[PET-OMat-S (machine-learned potential)] hexagonal TaMoSi (P-62m, #189): elastic modulus C44 = 140.2 GPa, Hill-averaged Poisson ratio = 0.266, longitudinal wave speed cL in a polycrystal = 5.878 km/s, vt (polycrystal) = 3.321 km/s, elastic Debye temperature θD = 441.7 K
[r2SCAN meta-GGA] tetragonal MgAg2Cu(100) surface (I-4m2, #119), 5.9 Å thick film: workfunction = 4.04 eV
[DFT (PBEsol)] rhombohedral Mn3Sb2 (R-3m, #166) (remark: without LO-TO splitting): ω_max(Γ) = 277 cm^-1
[DFT (PBEsol)] tetragonal K2TlVSe4(001) surface (I-42m, #121), 7.6 Å thick film: IP = 5.49 eV
[DFT (PBEsol)] rhombohedral KLiTlSb (R3m, #160): lowest q = 0 optical phonon frequency ν_opt (minus sign if imaginary) = 75.42 cm^-1
[HSE12s] orthorhombic AlSiP3(001) surface (Pnma, #62), 9.1 Å thick film: computed band gap = 0.73 eV
[HSE06 hybrid DFT] rock-salt MgTe: computed band gap = 1.04 eV [experimental value: MgTe (F-43m): band gap = 3.6 eV]
[r2SCAN meta-GGA] cubic IrRhZnAl(110) surface (F-43m, #216), 6.3 Å thick film (remark: doubtful): density of states within about 0.2 eV of the Fermi energy = 0.518 states/eV per atom
[WC] tetragonal K5HBr4 (I4/mmm), Rb on the K site (next to 6 Br), 1 of 15 replaced (remark: doubtful: it includes the strain energy of another functional's geometry): substitutional energy = 0.05 eV
[r2SCAN meta-GGA] Fe2Co5Ni3 (P3m1) (remark: doubtful: it includes the strain energy of another functional's geometry): enthalpy of formation = 0.04 eV atom⁻¹
[DFT (PBEsol)] monoclinic NdP5 (P21/m, #11): lattice constant b = 9.528 Å, min. internuclear distance = 2.204 Å
[DFT (PBEsol)] cubic MnRh2Ga(110) surface (Fm-3m, #225), 4.2 Å thick film: surface energy σ = 2.12 J m-2
[r2SCAN+rVV10] monoclinic Ba8Pt3Pd2 (C2/m, #12), neutral Pd on the Pt site (PdPt) (site 2 of 2), pure-element reservoirs, 26-atom supercell: defect formation energy = 0.71 eV
[r2SCAN+D3(BJ)+SOC] rhombohedral KPtF6(11-20) surface (R-3m, #166), 11.4 Å thick film: surface energy σ = 0.19 J m-2
[r2SCAN meta-GGA] hexagonal Pt2BiSb (P-6m2, #187), neutral interstitial Pt (Pt_i), simulation box of 32 atoms: density of states within about 0.4 eV of the Fermi energy = 0.482 states/eV per atom
[MGGAC] rhombohedral CaTiSb2(11-20) surface (R3m, #160), 6.0 Å thick film: IP = 3.63 eV
[vdW-DF3-opt1] trigonal SrInGeH (P3m1, #156): computed maximum gap around the Fermi energy = 0.448 eV, computed electronic gap between occupied and empty levels = 0.448 eV
[r2SCAN+rVV10] V6CrRu5 (Immm): computed band gap = 0.00 eV
[DFT (PBEsol)] trigonal Ca3RuFe2O9 (P-3m1, #164): enthalpy of formation = -1.96 eV atom⁻¹
[r2SCAN meta-GGA] L12 Fe3Ge, Bi substituting for Ge (BiGe), 1 out of 8 (remark: doubtful: it includes the strain energy of another functional's geometry): substitutional energy = 2.56 eV
[DFT (PBEsol)] tetragonal MgZn2WN4 (I-42m, #121): lowest q = 0 optical phonon frequency ν_opt (minus sign if imaginary) = 150.4 cm^-1
[r2SCAN+SOC] tetragonal Rh3CuAl2 (P4/mmm, #123), Sn substituting for Al (SnAl), 1 out of 8: density of states within about 0.4 eV of the Fermi energy = 0.484 states/eV per atom
[DFT (PBEsol)] Ti5Ga3 (I4/mcm), (101) surface, 6.6 Å film: magnetic moment = 0.29 μB/atom
[HSE06 hybrid DFT] orthorhombic Mg6Ga5Al(001) surface (Immm, #71), 12.8 Å thick film: computed band gap = 0.00 eV